Simulation summary

* Si3CGe2 (P3m1), Ga_{Si} (next to 3 C and 1 Ge), +2.25% biaxial strain in the (0001) plane (indexed on the ordered cell), 8.33% Ga doping: GGA-PBEsol unit-cell edge length a 3.724 Å, c-axis length 9.103 Å, average nearest-neighbor distance at the 4-coordinate dopant site 2.400 Å, relative variation of the volume per atom 0.771 %
* α-quartz SiO2 (P3121), Al substituting for Si, 1 in 9: GGA-PBE (remark: doubtful) unit-cell edge length a 5.098 Å, c-axis length 5.569 Å, relative variation of the volume per atom 4.653 %
* C14 TaFe2: GGA-PBEsol (remark: doubtful) unit-cell edge length a 4.697 Å, c-axis length 7.735 Å [measured: a = 4.8, c = 7.84 Å (MgZn2 type (C14))]
* Sn2CSi5 (Cmm2): GGA-PBEsol unit-cell edge length a 7.566 Å, lattice constant b 7.748 Å, c-axis length 5.517 Å
* indium gallium aluminum arsenide (In2GaAlAs4) (R3m), Ge_{Ga}, 1/4 substitution: GGA-PBEsol unit-cell edge length a 4.177 Å, c-axis length 40.82 Å, average nearest-neighbor distance at the 4-coordinate dopant site 2.532 Å, relative variation of the volume per atom 0.790 %
* beta-BiI (C2/m), Br substituting for I (site 2 of 2), 1 in 12: r²SCAN+D3(BJ) unit-cell edge length a 14.90 Å, lattice constant b 4.359 Å, c-axis length 10.64 Å, average nearest-neighbor distance at the 2-coordinate dopant site 2.945 Å, relative variation of the volume per atom -0.985 %
* nickel trialuminide (NiAl3) (R-3m): GGA-PBEsol unit-cell edge length a 2.816 Å, c-axis length 24.81 Å, mass per unit volume 4.082 g cm⁻³, mean nearest-neighbour distance 2.536 Å, shortest interatomic distance 2.443 Å [measured: NiAl3 (Pnma): density = 4 g/cm³]
* NbRu3 (P4/mmm), Cu substituting for Ru (site 2 of 2), under -1.6% of biaxial strain in the (001) plane, 16.7% Cu: GGA-PBEsol unit-cell edge length a 3.788 Å, c-axis length 3.858 Å, average nearest-neighbor distance at the 12-coordinate dopant site 2.695 Å, relative variation of the volume per atom -1.620 %
* beryllium iron cobalt silicide (BeFeCoSi) (F-43m): GGA-PBEsol unit-cell edge length a 5.314 Å, mass per unit volume 6.722 g cm⁻³, mean nearest-neighbour distance 2.301 Å, shortest interatomic distance 2.301 Å
* rhombohedral elemental antimony, In_{Sb}, 1/32 substitution: GGA-PBE unit-cell edge length a 4.358 Å, c-axis length 11.55 Å, average nearest-neighbor distance at the 3-coordinate dopant site 2.975 Å, relative variation of the volume per atom -0.862 %
* AlInCO (P3m1): GGA-PBEsol unit-cell edge length a 3.473 Å, c-axis length 5.414 Å, mass per unit volume 4.985 g cm⁻³, mean nearest-neighbour distance 1.999 Å, avg. distance from In to its 4 NNs 2.161 Å, avg. distance from Al to its 4 NNs 2.035 Å
* Cs2ZrPAs (Immm): GGA-PBE unit-cell edge length a 5.177 Å, lattice constant b 5.328 Å, c-axis length 15.06 Å, mass per unit volume 3.700 g cm⁻³, mean nearest-neighbour distance 2.985 Å, shortest interatomic distance 2.588 Å
* HfTiRuCu intermetallic (P4mm): GGA-PBEsol unit-cell edge length a 3.107 Å, c-axis length 6.311 Å, mass per unit volume 10.66 g cm⁻³, mean nearest-neighbour distance 2.663 Å, shortest interatomic distance 2.625 Å
* rhombohedral Fe2S3O12, Co_{Fe} (site 2 of 2), 1/4 substitution: GGA-PBEsol unit-cell edge length a 8.236 Å, c-axis length 22.37 Å, average nearest-neighbor distance at the 6-coordinate dopant site 1.980 Å, relative variation of the volume per atom -1.129 %
* KIr4O8 (I4/m): GGA-PBE unit-cell edge length a 10.08 Å, c-axis length 3.213 Å [measured: a = 10.049, c = 3.15 Å (110 K, diffraction)]
* magnesium aluminum boride (MgAlB4) (Immm), Ga_{Al}, 1/4 substitution: r²SCAN unit-cell edge length a 3.048 Å, lattice constant b 5.256 Å, c-axis length 6.710 Å, average nearest-neighbor distance at the 12-coordinate dopant site 2.450 Å, relative variation of the volume per atom 1.202 %
* CoPdNi intermetallic (P3m1): GGA-PBEsol unit-cell edge length a 2.590 Å, c-axis length 6.197 Å, mass per unit volume 10.34 g cm⁻³, mean nearest-neighbour distance 2.469 Å, shortest interatomic distance 2.408 Å
* TaMoCo2 intermetallic (Cmmm), Pd_{Co}, Pd doping level: 12.5%: GGA-PBEsol unit-cell edge length a 5.357 Å, lattice constant b 7.385 Å, c-axis length 2.698 Å, average nearest-neighbor distance at the 12-coordinate dopant site 2.698 Å, relative variation of the volume per atom 2.236 %
* Cd2SSe (P3m1): GGA-PBEsol unit-cell edge length a 4.215 Å, c-axis length 6.884 Å
* Ge2STe (Cm), In_{Ge} (site 1 of 2), 1/18 substitution: GGA-PBEsol unit-cell edge length a 7.152 Å, lattice constant b 3.969 Å, c-axis length 6.873 Å, average nearest-neighbor distance at the 6-coordinate dopant site 2.918 Å, relative variation of the volume per atom -0.171 %
* Cd3ZnS3Se (Pm), Ag_{Zn}, 1/4 substitution: GGA-PBEsol unit-cell edge length a 6.720 Å, lattice constant b 4.099 Å, c-axis length 7.082 Å, average nearest-neighbor distance at the 4-coordinate dopant site 2.523 Å, relative variation of the volume per atom 0.754 %
* GeSiS4 (I-4), Ga_{Ge}, 1/5 substitution: GGA-PBE unit-cell edge length a 5.661 Å, c-axis length 9.047 Å, average nearest-neighbor distance at the 4-coordinate dopant site 2.326 Å, relative variation of the volume per atom -0.653 %
* AlSb (F-43m): GGA-PBE unit-cell edge length a 6.232 Å, mass per unit volume 4.081 g cm⁻³, mean nearest-neighbour distance 2.699 Å, avg. distance from Al to its 4 NNs 2.699 Å [measured: a = 6.13 Å (single crystal, 300 K), density = 4218 kg/m³ (298 K)]
* In17RuP12As6 (Cm): GGA-PBEsol unit-cell edge length a 15.46 Å, lattice constant b 12.54 Å, c-axis length 9.958 Å